Q: What does G₀W₀@r2SCAN give for KPrPdO3 in C2/m (remark: 4f levels left out)?
A: The least direct gap by G0W0 from r2SCAN is 2.73 eV and the excess of the least direct gap over the band gap by G0W0 from r2SCAN is 0.36 eV.

Task: estimate the G₀W₀@r2SCAN result for orthorhombic MgSiN2 in Pna2_1, #33 (start: r²SCAN).
Answer: least direct gap by G0W0 from r2SCAN 6.73 eV and excess of the least direct gap over the band gap by G0W0 from r2SCAN 0.45 eV
As measured, MgSiN2 (Pna21) has a smallest direct gap of 6.35 eV (film, optical transmittance).

Task: estimate the G₀W₀@r2SCAN result for SmSF in P4/nmm, #129 (remark: 4f levels left out).
Answer: least direct gap by G0W0 from r2SCAN 2.88 eV and excess of the least direct gap over the band gap by G0W0 from r2SCAN 0.00 eV
Experimentally, SmSF (P4/nmm) has a band gap of 2.53 eV (optical absorption edge).

Q: What does G₀W₀@r2SCAN give for Sr2GeS4 in Ama2 (start: r²SCAN)?
A: The least direct gap by G0W0 from r2SCAN is 4.46 eV and the excess of the least direct gap over the band gap by G0W0 from r2SCAN is 0.00 eV.

Q: What does G₀W₀@r2SCAN give for ordered Ga0.75Al0.25P in P-43m, #215 (start: r²SCAN)?
A: The least direct gap by G0W0 from r2SCAN is 2.50 eV and the excess of the least direct gap over the band gap by G0W0 from r2SCAN is 0.04 eV.

Q: What does G₀W₀@r2SCAN give for Na2AsS3 in C2/m (start: r²SCAN)?
A: The least direct gap by G0W0 from r2SCAN is 4.24 eV and the excess of the least direct gap over the band gap by G0W0 from r2SCAN is 0.30 eV.

Task: estimate the G₀W₀@r2SCAN result for α-Ga4GeO8 (start: r²SCAN).
Answer: least direct gap by G0W0 from r2SCAN 5.03 eV and excess of the least direct gap over the band gap by G0W0 from r2SCAN 0.03 eV

Task: estimate the G₀W₀@r2SCAN result for the cadmium zinc telluride Cd2ZnTe3 in Cc, #9 (start: r²SCAN).
Answer: least direct gap by G0W0 from r2SCAN 2.00 eV and excess of the least direct gap over the band gap by G0W0 from r2SCAN 0.00 eV

Q: What does G₀W₀@r2SCAN give for defect chalcopyrite HgGa2S4 (start: r²SCAN)?
A: The least direct gap by G0W0 from r2SCAN is 3.03 eV and the excess of the least direct gap over the band gap by G0W0 from r2SCAN is 0.00 eV.
Experimentally, it has a smallest direct gap of 2.84 eV (thiogallate, 300 K, optical).

Q: What does G₀W₀@r2SCAN give for the sodium calcium chloride NaCa2Cl5 in Cmcm, #63 (start: r²SCAN)?
A: The least direct gap by G0W0 from r2SCAN is 8.51 eV and the excess of the least direct gap over the band gap by G0W0 from r2SCAN is 0.00 eV.

Q: What does G₀W₀@r2SCAN give for cubic MoF6 (start: r²SCAN)?
A: The least direct gap by G0W0 from r2SCAN is 8.94 eV and the excess of the least direct gap over the band gap by G0W0 from r2SCAN is 0.10 eV.

Task: estimate the G₀W₀@r2SCAN result for the scandium indium oxide ScInO3 in R-3, #148 (start: r²SCAN).
Answer: least direct gap by G0W0 from r2SCAN 5.53 eV and excess of the least direct gap over the band gap by G0W0 from r2SCAN 0.21 eV